defect chalcopyrite cadmium gallium telluride, +3.6% biaxial strain in the (001) plane by DFT-PBEsol -> V/N 32.2 A^3/atom; vs experiment: unstrained CdGa2Te4 (I-4): volume = 31.32 Å³/atom (diffraction)
orthorhombic Cr3Ge in Cmmm by MACE-MPA-0 (machine-learned potential) -> V/N 12.4 A^3/atom
orthorhombic W2MoS6O3 in Cmmm by DFT-PBEsol -> V/N 22.6 A^3/atom
InGaAl2P4 in R3m, -1.5% uniaxial strain along [0001] by GFN1-xTB (tight binding) -> V/N 22.5 A^3/atom
orthorhombic MoCoNi2 in Pmmm by DFT-PBEsol (remark: not the ground state) -> V/N 11.5 A^3/atom
tetragonal CuBiOTe in P4/nmm, -1% biaxial strain in the (001) plane by MACE-MPA-0 (machine-learned potential) -> V/N 19.8 A^3/atom
trigonal BeZnSeTe in P3m1, -1.5% biaxial strain in the (0001) plane by MACE-MPA-0 (machine-learned potential) -> V/N 22.8 A^3/atom
tetragonal ordered In0.5Al0.5N in I-42d by DFT-PBEsol -> V/N 12.7 A^3/atom
HfTiVN3 in I4mm, +2.4% biaxial strain in the (001) plane by DFT-PBEsol -> V/N 10.3 A^3/atom
Sr2PtTeO6 in I4/m, at 2 GPa by DFT-PBEsol -> V/N 13.6 A^3/atom
tetragonal NaLaHf2O6 in I-42m, +1% biaxial strain in the (110) plane by DFT-r2SCAN -> V/N 13.4 A^3/atom
monoclinic SbBN2 in C2/m, +1.2% biaxial strain in the (100) plane by rVV10 -> V/N 14.3 A^3/atom
Zr2InC MAX phase, +1.5% biaxial strain in the (0001) plane by DFT (LDA) -> V/N 17.9 A^3/atom
cubic ruthenium tetroxide in P-43n, +1.2% biaxial strain in the (111) plane by PET-MAD-S 1.6+D3(BJ) (machine-learned potential) -> V/N 15.3 A^3/atom
rhombohedral Ti4NbN5 in R-3m, -1.6% uniaxial strain along [0001] by PET-OMat-S (machine-learned potential) -> V/N 9.8 A^3/atom
trigonal In2BSb3 in P-3m1, +1% biaxial strain in the (11-20) plane by PET-OMAD-S (machine-learned potential) -> V/N 23.5 A^3/atom
tetragonal SrZrPd4Si4 in P4mm by DFT-PBE -> V/N 17.5 A^3/atom
monoclinic In2GaN3 in Pm by GFN1-xTB (tight binding) -> V/N 15.6 A^3/atom
monoclinic Y2C2N4O in C2/c, -0.5% biaxial strain in the (001) plane by DFT-PBE -> V/N 12.0 A^3/atom
Pd3Au2CuSn2 in Pmm2 by MACE-MPA-0 (machine-learned potential) -> V/N 17.1 A^3/atom
PbSnO3 in P4mm, at 4 GPa by PET-OMat-S (machine-learned potential) -> V/N 13.9 A^3/atom; vs experiment: PbSnO3 (Fd-3m) at ambient pressure: volume = 15.39 Å³/atom (diffraction)
monoclinic ordered MgGe0.5Si0.5N2 in Pc, -2% uniaxial strain along [100] by PET-OMAD-S (machine-learned potential) -> V/N 11.1 A^3/atom
orthorhombic Nb2V2CN3 in Imm2, -3% uniaxial strain along [001] by DFT-PBEsol -> V/N 9.6 A^3/atom
trigonal ordered Cd0.5Zn0.5S0.5Se0.5 in P3m1 by Stillinger-Weber (force field) -> V/N 23.6 A^3/atom